Computed values

DFT-PBEsol gives SrCa2F6 [P-31m] a lowest optical phonon at the zone centre (negative if imaginary) of 71.72 cm⁻¹, a mean electronic relative permittivity of 2.121, a long-wavelength refractive index (mean over directions) of 1.456 and a birefringence (extraordinary less ordinary index) of -0.040.

vdW-DF2 predicts that Ba3Lu2Se6 [I4/mmm] has a computed smallest direct gap of 1.411 eV.

DFT-r2SCAN gives Ca2MgNBi [P4/mmm] an elastic constant C44 of 66.64 GPa, a Poisson's ratio (Hill average) of 0.175, a longitudinal speed of sound in a polycrystal of 5.170 km/s, a transverse speed of sound in a polycrystal of 3.246 km/s and an elastic Debye temperature of 383.9 K.

DFT-r2SCAN gives In3Ga2AlSb6 [P-4m2] a hole mass (harmonic mean over directions) of 0.057 m_e.

MACE-MPA-0 (machine-learned potential) predicts that La2Ni2Al [Immm] (remark: without LO-TO splitting) has a top optical phonon of 256 cm-1.

optB88-vdW predicts that YVN2 [R-3m] has a density of states within about 0.2 eV of the Fermi level of 0.534 states/eV per atom and a mean Fermi velocity of 2.719 10⁵ m/s.

DFT-r2SCAN gives BaCaS2 [P63/mmc] a lattice constant a of 4.217 Å, a lattice constant c of 14.30 Å, a density of 3.641 g/cm³ and a mean distance to the nearest neighbour of 2.965 Å.

DFT-r2SCAN predicts that AlBN2 [P3m1] (-0.5% biaxial strain in the (0001) plane) has a volume of 8.1 Å³/atom.

PET-MAD-S 1.6 (machine-learned potential) gives Ba3STe2 [I4/mmm] a volume of 40.1 Å³/atom.

DFT-r2SCAN gives CsLaTe2 [R3m] (+2.4% strain along the [11-20] axis, no transverse cell relaxation) an energy relative to the unstrained cell of 3.298 meV/atom and a uniaxial stress, positive in tension of 0.983 GPa.

DFT-r2SCAN gives ZrTa2Rh9 [P-3m1] (uniaxially strained by -2% along [11-20]) a lowest optical phonon at the zone centre (negative if imaginary) of 97.01 cm⁻¹.

HSE12 gives CaZn2Al [R-3m] a density of states within about 0.2 eV of the Fermi level of 0.325 states/eV per atom and a mean Fermi velocity of 8.825 10⁵ m/s.

PBEsol+D3(BJ) predicts that CdBeZn2S4 [P3m1] (+6.75% shear strain between [1-100] and [0001]) has a computed band gap of 1.80 eV.

MACE-MPA-0 (machine-learned potential) predicts that In2Al4P3As3 [P3m1] has a volume of 23.9 Å³/atom.

r²SCAN+rVV10 predicts that Y2AlInI8 [P-1] has a volume of 41.4 Å³/atom.

DFT-r2SCAN gives InAlPSb [R3m] ((0001) in-plane biaxial strain of -3.6%, no out-of-plane cell relaxation) a density of states within about 0.2 eV of the Fermi level of 0.087 states/eV per atom, an energy relative to the unstrained cell of 32.57 meV/atom and a mean in-plane stress, positive in tension of -5.617 GPa.

PET-MAD-S 1.6 (machine-learned potential) gives Ca3SnF2 [Cmcm] (+1.6% (001) biaxial strain) an energy relative to the unstrained cell of 3.051 meV/atom and a mean in-plane stress, positive in tension of 1.297 GPa.

DFT-PBEsol predicts that LaNi2In [R-3m] has a density of states within about 0.2 eV of the Fermi level of 0.741 states/eV per atom, a mean Fermi velocity of 3.918 10⁵ m/s, a shear modulus (Hill average) of 31.36 GPa, a Young's modulus (Hill average) of 83.17 GPa, an elastic constant C11 of 145.9 GPa and an elastic constant C12 of 79.47 GPa.

DFT-r2SCAN gives Nb8AsP7 [Cmm2] a density of states within about 0.4 eV of the Fermi level of 0.228 states/eV per atom.

r²SCAN+D4 gives In2GaAlP4 [Cm] (-3.6% (100) biaxial strain) an energy relative to the unstrained cell of 32.96 meV/atom and a mean in-plane stress, positive in tension of -6.745 GPa.

rev-vdW-DF2 predicts that ZrNb2N3 [R32] (remark: doubtful: it includes the strain energy of another functional's geometry) has an energy of formation of -1.53 eV/atom.

LDA (VWN) predicts that YCdSi [P-62m] has a computed band gap of 0.00 eV.

optB86b-vdW predicts that CaPtAs2O8 [C2/m] (+2% biaxial strain in the (001) plane) has a volume of 13.2 Å³/atom.

r²SCAN+D3(BJ) gives NaRa2O6Br [Fm-3m] (with the lattice vectors of NaRa2O6I) (remark: doubtful) a static permittivity of 13.2.

MACE-MPA-0 (machine-learned potential) gives CeSnO4 [P4/mmm] an energy of mixing from CeO2 and SnO2 in the Fm-3m structure of 91.76 meV/atom.

DFT-HSE06 predicts that InGaAl4N3P3 [Cm] has a density of 3.757 g/cm³, a mean distance to the nearest neighbour of 2.044 Å, a lattice constant a of 18.52 Å, a lattice constant b of 3.549 Å, a lattice constant c of 5.749 Å and a β of the conventional cell of 90.09 °.

DFT-r2SCAN predicts that Ca2PtAu3 [R-3m] has a resistivity from phonons at 300 K (in the basal plane) of 21.58 μΩ cm, a resistivity from phonons at 300 K (along c) of 30.18 μΩ cm, an electron-phonon coupling constant λ of 0.445 and an electrons' mean free path at 300 K of 7.575 nm.

DFT-r2SCAN gives CoCu8 [I4/mmm] (with the lattice vectors of CoNi8) (remark: without LO-TO splitting) a top optical phonon of 285 cm-1.

DFT-r2SCAN gives Ir2Co4AlGa5 [I4/mmm] (remark: without LO-TO splitting) a top optical phonon of 347 cm-1.

r²SCAN+SOC predicts that YScSe2 [R3m] has an energy of formation of -1.93 eV/atom.

DFT-HSE06 gives rock-salt calcium oxide [Fm-3m] (+1.5% shear deformation between [110] and [001]) a computed band gap of 5.23 eV. In experiments on unstrained CaO (Fm-3m), the band gap is 7.0 eV.

DFT-r2SCAN gives Ba2SrCa [P4mm] (remark: doubtful) a phonon-limited resistivity at 300 K of 76.6 μΩ cm.